DFT results

DFT (PBE) run on InNiLi2 in P-43m finished: formation energy per atom = -0.15 eV/atom
DFT (PBE) run on NbTaC2 in P-6 finished: formation energy per atom = -0.14 eV/atom
r2SCAN meta-GGA run on rutile-type SiO2 (remark: doubtful: it includes the strain energy of another functional's geometry) finished: formation energy per atom = -2.92 eV/atom [experiment: formation enthalpy = -874.4 kJ/mol, or -3.0207 eV/atom (stishovite, 298 K)]
DFT (PBEsol) run on Sn2SrPbSe6 in Imm2 finished: formation energy per atom = -0.57 eV/atom
MACE-MPA-0+D3(BJ) (machine-learned potential) run on GaInSbAs in Cm finished: formation energy per atom = -0.13 eV/atom
MACE-MPA-0 (machine-learned potential) run on Bi2InScO6 in R3 finished: formation energy per atom = -2.03 eV/atom
WC run on ZnCuS2 in C2/m finished: formation energy per atom = -0.34 eV/atom
DFT-LDA run on CoCrAs in P4/nmm finished: formation energy per atom = -0.16 eV/atom
PET-OMAD-S (machine-learned potential) run on LuCs3Cl3Br3 in R3m finished: formation energy per atom = -1.92 eV/atom
MACE-MPA-0 (machine-learned potential) run on VMnPAs in P3m1 finished: formation energy per atom = -0.50 eV/atom
PW91 run on Cu2HfSc in Pm (remark: doubtful: it includes the strain energy of another functional's geometry) finished: formation energy per atom = -0.17 eV/atom
PET-OMAD-S (machine-learned potential) run on Al8PAs6Sb in Pmm2 finished: formation energy per atom = -0.39 eV/atom
SevenNet-l3i5 (machine-learned potential) run on PtV2P2Br2 in C2/m finished: formation energy per atom = -0.62 eV/atom
r2SCAN meta-GGA run on BaFe2HfO6 in P4/mmm (remark: doubtful: it includes the strain energy of another functional's geometry) finished: formation energy per atom = -2.16 eV/atom
MS2 run on Ti2CS2 in I4/mmm (remark: doubtful: it includes the strain energy of another functional's geometry) finished: formation energy per atom = -0.81 eV/atom
optB88-vdW run on Al3Sc5N8 in P2/m, Pm order with 46% unlike pairs (remark: doubtful: it includes the strain energy of another functional's geometry) finished: formation energy per atom = -1.86 eV/atom
SevenNet-l3i5 (machine-learned potential) run on ScGaAl2O6 in R32, R32 order with 75% unlike pairs finished: formation energy per atom = -2.79 eV/atom
MS2 run on Nb2Ti2CN in Pm (remark: doubtful: it includes the strain energy of another functional's geometry) finished: formation energy per atom = -0.90 eV/atom
DFT (PBE) run on zinc-blende CdS in F-43m finished: formation energy per atom = -0.63 eV/atom [experiment: formation enthalpy = -147.6 kJ/mol (powder, 298 K, oxide melt drop solution calorimetry)]
DFT-LDA run on AlNaTe2 in Amm2 finished: formation energy per atom = -0.46 eV/atom
MACE-MPA-0 (machine-learned potential) run on Zn2SiGeSb4 in Pc finished: formation energy per atom = 0.01 eV/atom
DFT (PBE) run on VHfN2 in Pmmm finished: formation energy per atom = -1.36 eV/atom
rVV10 run on Co4Mn2SiSb in R-3m finished: formation energy per atom = -0.17 eV/atom
AM05 run on Co6Fe3GeSi2 in P-3m1 (remark: doubtful: it includes the strain energy of another functional's geometry) finished: formation energy per atom = -0.35 eV/atom
r2SCAN meta-GGA run on Hg3P2 in Pn-3m finished: formation energy per atom = 0.49 eV/atom
r2SCAN meta-GGA run on MgLiAg4La2 in P4/mmm finished: formation energy per atom = -0.21 eV/atom
vdW-DF-cx run on Co6Rh in Cmcm (remark: doubtful: it includes the strain energy of another functional's geometry) finished: formation energy per atom = 0.29 eV/atom
LAK run on ZrSi in Cmmm finished: formation energy per atom = -0.46 eV/atom [experiment: ZrSi (FeB type, Pnma): formation enthalpy = -37 kcal/mol, or -0.802 eV/atom (298 K)]
rev-vdW-DF2 run on Pb2Mg2SSeTe2 in P4mm finished: formation energy per atom = -0.68 eV/atom
DFT (PBEsol) run on HfO2 in Pca21 finished: formation energy per atom = -3.55 eV/atom [experiment: HfO2 (phase not stated): formation enthalpy = -1113 kJ/mol (298 K)]
MACE-MPA-0 (machine-learned potential) run on ScPb2BiO6 in Fm-3m finished: formation energy per atom = -1.72 eV/atom
DFT (PBEsol) run on ZrSiO4 in Cmmm finished: formation energy per atom = -2.95 eV/atom [experiment: ZrSiO4 (phase not stated): formation enthalpy = -484 kcal/mol, or -3.5 eV/atom (298 K)]